Computed values

r²SCAN predicts that Sr3Ni4Cu2P6 [Immm] has a cell volume per atom of 16.6 Å^3/atom.
r²SCAN gives Ta2BS [P63/mmc] a bulk modulus K of 201 GPa.
r²SCAN+rVV10 gives the copper cadmium gallium telluride CuCd2GaTe4 [#31] a formation enthalpy of -0.40 eV atom⁻¹.
r²SCAN, without spin-orbit coupling, averaged at 300 K, over all directions gives Cu2MgSiS4 [Pmn21] a ⟨m_h*⟩ of 1.31 m_0.
r²SCAN gives a (11-20) slab of iron cobalt germanide Fe6CoGe [#166] a surface formation energy of 2.17 J/m^2.
r²SCAN gives a (110)-oriented B2 CuZn surface a surface formation energy of 1.35 J/m^2.
HSE gives the neodymium zinc platinum oxide Nd2ZnPtO6 [#14] (remark: without spin-orbit coupling) an n-type Fermi surface complexity factor N_v*K* from HSE06 of 2, a m_e* (HSE06, lightest direction) of 1.01 m_0, a m_e* (HSE06, heaviest direction) of 1.53 m_0, a minimum vertical separation between the two lowest conduction bands near the CBM (HSE06) of 0.00 eV, an assured n-type complexity factor calculated with the HSE06 hybrid functional of 2 and an assured electron DOS mass m_de calculated with the HSE06 hybrid functional of 1.92 m_0.
PET-MAD, on structures that it relaxed and DFT didn't predicts that a (0001) slab of lithium hafnium nitride Li2HfN2 [#164] (remark: on (0001)) has a MLIP activation barrier E_a for H2O dissociation from the gas phase at MLIP-optimized geometries of 0.00 eV.
the study of a defect (r²SCAN, against HSE06's band edges, with one trapped carrier's self-interaction removed) predicts that N on O's site in TeSO4 [Cc] has a defect formation energy E_f (E_F at midgap, most favorable chemical potentials) of 2.31 eV.
r²SCAN+U gives the lithium titanium vanadium oxide LiTiVO4 [#74] a bulk modulus K of 130 GPa.
HSE predicts that Zn2GeSe4 [I-42m] has a calculated min. direct gap of 2.53 eV and a calculated E_g (with SOC) of 2.40 eV.
r²SCAN predicts that 6H-Ba3Ir2LiO9 (nonmagnetic calculation) has a calculated VBM–CBM gap of 0.00 eV.
HSE predicts that GeO6SrTe [#149] has a calculated min. direct gap of 5.36 eV and a calculated E_g (with SOC) of 5.18 eV.
r²SCAN+rVV10 predicts that a (112) slab of La3Mg7Sn4 intermetallic [#12] has a surface formation energy of 0.87 J/m^2.
G₀W₀@r²SCAN (with r²SCAN's spin-orbit coupling added) predicts that Cd3BeSe4 [I-42m] has a calculated lowest direct G₀W₀ quasiparticle gap including SOC of 2.23 eV and a calculated minimum direct gap minus fundamental gap from G0W0 with spin-orbit coupling of 0.00 eV.
BEEF-vdW predicts that Re2RhPt8 intermetallic [#12] has a magnetization M of 0.00 Bohr magnetons per atom.
r²SCAN gives AlC2Mo2Ti MAX phase an elongation of the equilibrium crystal habit of 1.31, a flatness of the Wulff construction of 1, a dominant facet family's share of the equilibrium crystal shape (ECS) area of 44 %, a weighted surface energy γ̄ (Wulff shape) of 2.21 J/m^2, a 5 nm particle formation energy of -0.295 eV atom⁻¹ and a sphericity of the equilibrium crystal shape of 0.89.
r²SCAN predicts that CaLu2S4 [Pnma] has a cell volume per atom of 22.7 Å^3/atom. In experiments on CaLu2S4 (Pnma), the volume is 22.62 Å³/atom (diffraction).
r²SCAN, from the Fermi surface predicts that the nickel indium germanide Ni2InGe [#11] has a mean plasma frequency of 5.99 eV.
r²SCAN, against HSE06's band edges gives Mg_{i} in eulytite (bismuth orthosilicate) a depth of the donor charge transition level from the CBM of 2.09 eV and a trap depth of the deepest defect level, relative to the nearest band edge of 2.09 eV.
r²SCAN+rVV10 gives the lanthanum nickel boride La2Ni5B4 [#12] a crystal density of 7.42 g cm⁻³, a ΔE vs. competing phases of -1 meV/atom, a cohesive energy of 5.78 eV atom⁻¹ and an electronic DOS g(E_F) of 0.41 per eV per atom.
r²SCAN predicts that the hafnium zirconium carbide HfZr4C5 [#166] has a cell volume per atom of 13.0 Å^3/atom.
r²SCAN+U gives Na2CeMnO4 [I-4m2] a bulk modulus K of 96 GPa.
r²SCAN predicts that the lanthanum indium oxide LaInO [#129] has a minimum swap energy ΔE_swap over pairs of unlike atoms of 3.00 eV.